## Cu2MgIn2S5 [C222_1, orthorhombic]
DFT-r2SCAN results
theoretical density: 4.18 g cm⁻³
energy above the lowest-energy combination of other phases: 12 meV/atom
cohesive energy: 3.74 eV/atom

## La3Pd2Tl3(20-21) surface [P-62m, hexagonal]
r²SCAN+rVV10 results
surface formation energy: 1.03 J/m^2

## KInS2 [P6_3/mmc, hexagonal]
DFT-r2SCAN results
magnetization M: 0.00 μ_B/atom

## Be16Si15CAs32 [I-4]
r²SCANh results
calculated electronic band gap: 1.66 eV

## KMgBi [P4/nmm, tetragonal]
DFT-r2SCAN results
G-modulus: 14 GPa
Young's modulus E: 36 GPa

## La2Pd2Pb [P4/mbm, tetragonal], neutral V_Pd
DFT-r2SCAN results
vacancy-induced change in total magnetic moment: 0.00 Bohr magnetons

## AlNbO4 [Cm]
DFT-HSE06 results
calculated electronic band gap: 2.83 eV

## Ba2Ag2HfSe5 [C2/m], neutral Hf vacancy
r²SCAN+rVV10 results
vacancy-induced change in total magnetic moment: 0.00 Bohr magnetons

## Mn3WO6 [R-3, rhombohedral]
r²SCANh results
maximum local magnetic moment: 4.12 Bohr magnetons
net magnetization: 0.00 T
energy by which FM order is favored over the best competing order: -21 meV per magnetic atom
measured: Mn3WO6 (Ni3TeO6-type, R3): ordered moment 4.2 μB (for Mn, 5 K, neutron powder diffraction)

## MgTi35 [P-6m2], no spin
DFT-r2SCAN results
volume per atom: 17.4 Å^3/atom

## TiMn2Al5 [I4/mmm], (112) surface
DFT-r2SCAN results
surface formation energy: 1.74 J/m^2

## Zn2BeO3 [Cmc2_1, orthorhombic]
r²SCAN+rVV10 results
DOS effective mass of electrons mde: 0.33 m_e
hole density-of-states effective mass: 2.15 m_e
minimum CB to CB+1 separation ΔE_min around the CBM: 4.04 eV
effective electron mass mn* in the direction of lowest mass: 0.32 m_e
maximum directional electron effective mass: 0.35 m_e
energy of the lowest opposite-spin conduction state above the conduction band minimum: 0.00 eV

## CuGaSeS [Cc, monoclinic], neutral V_Cu, Cu-rich
DFT-r2SCAN results
defect formation energy: 0.37 eV

## InSiSe3 [P-31m, trigonal]
a fit to the RPA's screening (on r²SCAN's bands) results
range-separation parameter of the model dielectric function: 1.21 Å⁻¹

## LiNbO3-type LiTaO3
HSE06 (on a learned potential's structures, which DFT didn't relax again where its forces were small, with any size correction from that potential's own relaxations, and in HSE06's lattice) results
hydrogen interstitial migration energy along the most favorable pathway (HSE06): 0.552 eV

## CaNd5Mg3 [P6_3/mcm, hexagonal]
DFT-r2SCAN results
theoretical density: 4.77 g cm⁻³
energy above the lowest-energy combination of other phases: 71 meV/atom
Fermi-level density of states: 1.18 per eV per atom

## 1T-NbS2 [P-3m1]
r²SCAN+rVV10 results
G-modulus: 33 GPa
Young's modulus E: 80 GPa

## Th2Se5 [Pbcn, orthorhombic], Ta_Th
r²SCAN, against HSE06's band edges results
EC − ED: 1.06 eV
acceptor level above the VBM: 0.77 eV
depth of the deepest CTL from the closest band edge: 0.58 eV

## AgV2Se4 [P3m1, trigonal]
r²SCAN+rVV10 results
formation energy from the elements: -0.69 eV/atom

## Ag2SnSeS2 [Cmc2_1, orthorhombic]
r²SCAN+rVV10 results
magnetization M: 0.00 μ_B/atom

## Sc15In32AlO72 [P3, trigonal]
DFT-r2SCAN results
volume per atom: 12.3 Å^3/atom

## Nb4AlC3 MAX phase
r²SCAN+rVV10 results
theoretical density: 6.99 g cm⁻³
energy above the lowest-energy combination of other phases: 10 meV/atom
cohesive energy: 7.41 eV/atom
Fermi-level density of states: 0.28 per eV per atom
measured: density 7 g/cm³ (413 MAX phase)

## Fe8Zn [I4/mmm], (110) surface
DFT-r2SCAN results
surface formation energy: 2.23 J/m^2

## Fe8Ni [I4/mmm, tetragonal]
DFT-r2SCAN results
theoretical density: 8.02 g cm⁻³
energy above the lowest-energy combination of other phases: -3 meV/atom
cohesive energy: 4.71 eV/atom
Fermi-level density of states: 0.41 per eV per atom

## CaMnF5 [C2/c, monoclinic]
r²SCAN+U results
volume per atom: 14.5 Å^3/atom
measured: CaMnF5 (P2/c): volume 14.28 Å³/atom (293 K, diffraction)

## HgCd2S3 [Cc, monoclinic], C_S
the study of a defect (r²SCAN+rVV10, against HSE06's band edges) results
ΔHf of the defect at EF = E_VBM + Eg/2 in its most favorable growth limit: 5.19 eV

## Hf2Cu2In [P42/mnm], (110) surface
DFT-r2SCAN results
surface formation energy: 1.91 J/m^2

## PbGe3Se4 [Pm, monoclinic]
DFT-HSE06 results
calculated minimum direct band gap: 1.41 eV

## BaPt5As [P4/mmm, tetragonal]
DFT-r2SCAN results
volume per atom: 18.5 Å^3/atom

## Mo2Zn9Ga3 [P-3m1], (10-10) surface
DFT-r2SCAN results
work function φ: 4.24 eV

## Na5H7Se4O18 [P-1]
DFT-r2SCAN results
electronic dielectric permittivity εel (r2SCAN meta-GGA): 2.43

## MgZn2O3(010) surface [Imm2, orthorhombic], against: water
band alignment in G0W0 (on r²SCAN's bands) results
CBM energy above the H⁺/H₂ redox level at pH 7 (G₀W₀): 0.02 eV
depth of the G₀W₀ valence band maximum below the water oxidation level at pH 7: 2.58 eV
G0W0 min(HER margin, OER margin) at pH = 7: 0.02 eV